{"formula": "Sr3Au3Al2", "sg": "No. 63", "xc": "DFT-r2SCAN", "color coordinate L*": 81, "CIELAB a*": 3, "CIE b*": 5, "C* (CIELAB color)": 6}
{"formula": "ScHf2Ag", "sg": "No. 51", "xc": "DFT-r2SCAN", "450 nm reflectance [%]": 52, "550 nm reflectance [%]": 54, "633 nm reflectance [%]": 54, "650 nm reflectance [%]": 54}
{"formula": "Ca4Au", "sg": "No. 43", "xc": "DFT-r2SCAN", "real part of the relative permittivity at 633 nm": -9.7, "imaginary part of the relative permittivity at 633 nm": 5.1}
{"formula": "FrHg3Cl7", "sg": "No. 12", "xc": "r2SCAN+rVV10", "mean atomic volume [Å3/atom]": 28.1}
{"formula": "Ba4MnSb4", "sg": "No. 137", "xc": "r2SCAN+rVV10", "Mn-projected spin moment magnitude from a calculation with spin-orbit coupling [Bohr magnetons]": 3.88, "net spin magnetic moment including spin–orbit interaction [μB per formula unit]": 3.18}
{"formula": "chromium monoboride", "sg": "No. 63", "xc": "DFT-r2SCAN", "mean net atomic charge of Cr from Bader analysis [e]": 0.84, "mean net atomic charge of B from Bader analysis [e]": -0.84}
{"formula": "UZr2F11", "sg": "No. 72", "xc": "r2SCAN+U", "convex hull distance ΔE_hull [meV per atom]": 13, "theoretical density [g/cm³]": 4.76}
{"formula": "barium hexaselenodiphosphate(IV)", "sg": "No. 14", "xc": "r2SCAN+rVV10", "electron effective mass m* along a direction tilted 21° from the reciprocal axis a* [m0]": 0.99, "me*[010] [m0]": 1.1, "electron m* at 21° relative to the c axis [m0]": 1.3}
{"formula": "palmierite-type tristrontium phosphate", "xc": "DFT-HSE06", "computed smallest valence-to-conduction band separation at the same k-point [eV]": 7.61, "computed band gap including spin-orbit coupling [eV]": 7.43}
{"formula": "Ag4MnCl7", "sg": "P1", "xc": "r2SCAN+U", "mean atomic volume [Å3/atom]": 22.2}
{"formula": "BiMnRhO6", "sg": "P42nm", "xc": "r2SCAN+U", "magnitude of the Mn quadrupole coupling constant [MHz]": 17.3, "maximum manganese nuclear quadrupole resonance (NQR) frequency [MHz]": 4.78, "Rh-site Vzz [×10²¹ V/m²]": 4.48, "(Vxx − Vyy)/Vzz at the Rh site": 0.33}
{"formula": "Au8Al2Si", "sg": "Immm", "xc": "DFT-r2SCAN", "unscreened free-electron (Drude) plasma energy [eV]": 6.24, "lowest principal unscreened plasma frequency [eV]": 5.41, "lowest plasmon energy [eV]": 12.52, "−ε1/ε2 at 633 nm": 0.58, "total solar absorptance of an opaque surface [%]": 28, "visible transmittance T_vis at a film thickness of 10 nm [%]": 24}
{"formula": "LaMgSn6", "sg": "No. 123", "xc": "DFT-r2SCAN", "compression modulus [GPa]": 56}
{"formula": "RhCuZn6", "sg": "No. 25", "xc": "DFT-r2SCAN", "avg. Bader vol. (Rh) [Å^3]": 17.5, "avg. Bader vol. (Cu) [Å^3]": 13.4, "avg. Bader vol. (Zn) [Å^3]": 12.6}
{"formula": "K2BaPu3O12", "sg": "No. 2", "xc": "r2SCAN+U", "formation enthalpy [eV atom⁻¹]": -2.52}
{"formula": "NiPt", "sg": "No. 10", "xc": "DFT-r2SCAN", "Js [T]": 0.52, "degree of spin polarisation at the Fermi energy [%]": -44, "measured": "Ni0.5Pt0.5 (alloy, Fm-3m): saturation moment per atom 0.22 μB (average moment per atom)"}